Compound & Space group & System & observed & Functional & Remark & Result \\
\hline
tetragonal TaSbS5 & #107 & - & - & GGA-PBEsol & - & volume per atom 33.0 A^3/atom \\
VTaNbC3 & Cm & - & - & r2SCAN+rVV10 & doubtful: it includes the strain energy of another functional's geometry & relative energy taking the C2/m atomic ordering with 67% unlike-species pairs as zero 0.264 meV atom⁻¹ \\
Hf2CP & R-3m & - & - & GGA-PBE & - & calculated energy band gap 0.00 eV \\
rock-salt zirconium carbide & - & - & bulk modulus 214.2 GPa (NaCl type (B1), 298 K, porous sample, density 6.118 g/cm3) & GGA-PBE & - & K_0 222 GPa \\
tetragonal TiSF2 & #123 & - & - & PET-OMAD-S (machine-learned potential) & - & elastic stiffness constant C44 34.22 GPa; VRH Poisson's ratio 0.275; polycrystalline longitudinal sound velocity 7.691 km s⁻¹; S-wave velocity of the polycrystalline material 4.282 km s⁻¹; Debye characteristic temperature from elastic data 547.9 K \\
V2MoO8 (vanadium molybdenum oxide) & - & two-dimensional structure & - & GGA-PBEsol & - & harmonic average of the effective mass of holes over crystal directions 7.348 m₀ \\
Nb2CP & Pmc21 & at 4.5 GPa & - & r²SCAN & - & volume per atom 13.9 A^3/atom \\
fluorite-type purple plague & - & - & - & LDA & - & mean density of states in a window of roughly ±0.2 eV centred on E_F 0.299 states/eV per atom; mean Fermi velocity ⟨v_F⟩ 11.07 10⁵ m/s; G_Hill 44.82 GPa; Young's modulus E in the Hill approximation 120.0 GPa; elastic stiffness constant C11 167.9 GPa; elastic stiffness constant C12 101.9 GPa \\
orthorhombic CsYCdSe3 (cesium yttrium cadmium selenide) & #63 & [010], [001] shear strain component = +3.6% & - & r²SCAN & - & harmonic average of the effective mass of holes over crystal directions 0.523 m₀ \\
rhombohedral ordered Cd0.2Hg0.8Se0.2Te0.8 & #166 & - & - & PBEsol+SOC & doubtful & mean density of states in a window of roughly ±0.2 eV centred on E_F 0.525 states/eV per atom \\
hexagonal YFe3AlSi (yttrium iron aluminum silicide) & #194 & - & - & MACE-MPA-0 (machine-learned potential) & without LO-TO splitting & highest phonon wavenumber at q = 0 (without LO–TO splitting) 391 cm^-1 \\
C15 ZrZn2 & #227 & - & a = 7.397 Å (diffraction), density 7.16 g/cm³ (cubic) & GGA-PBEsol & - & lattice parameter along the a axis 7.285 angstrom; mass per unit volume 7.627 g cm⁻³; mean NN distance 2.724 angstrom \\
monoclinic ordered LiTa0.5Nb0.5O3 & #5 & (100) in-plane biaxial strain of +2% & - & GGA-PBEsol & doubtful & average electron effective mass 3.33 m₀ \\
Zn2NCl & P3m1 & - & - & SevenNet-0+D3(BJ) (machine-learned potential) & - & lowest q = 0 optical phonon frequency ν_opt (minus sign if imaginary) 58.35 cm^-1 \\
orthorhombic W-Rh-Co compound W2Rh3Co3 & #38 & - & - & PET-OMat-S (machine-learned potential) & - & volume per atom 13.1 A^3/atom \\
monoclinic AlGaNAs & #6 & - & - & PET-OMAD-S (machine-learned potential) & - & relative energy taking the Cm atomic ordering with 67% unlike-species pairs as zero -27.32 meV atom⁻¹ \\
BSb & F-43m & - & - & GGA-PBE & - & low-frequency dielectric constant 12.0 \\
NiAs-type molybdenum mononitride & #194 & (11-20) in-plane biaxial strain of +0.75% & - & r²SCAN & - & strain perpendicular to the (11-20) plane -0.559 % \\
orthorhombic tridymite (SiO2) & C2221 & -2% uniaxial strain along [001] & - & MACE-MPA-0 (machine-learned potential) & - & strain energy 1.236 meV atom⁻¹; σ (uniaxial, tension positive) -1.253 GPa \\
rhombohedral LiHoSe2 (lithium holmium selenide) & #166 & - & - & GGA-PBEsol & - & volume per atom 22.0 A^3/atom \\
rhombohedral sodium tantalate & #161 & - & NaTaO3 (Pnma): volume 11.74 Å³/atom (diffraction) & PET-OMat-S (machine-learned potential) & - & volume per atom 12.2 A^3/atom \\
orthorhombic Ag-Co compound AgCo3 & #47 & - & - & EAM (force field) & without LO-TO splitting & highest phonon wavenumber at q = 0 (without LO–TO splitting) 277 cm^-1 \\
orthorhombic W3Ge2Si4 & #42 & - & - & r²SCAN & - & formation energy from the elements -0.14 eV atom⁻¹ \\
trigonal GaVCGe & #156 & - & - & GGA-PBEsol & doubtful & formation energy from the elements 0.60 eV atom⁻¹ \\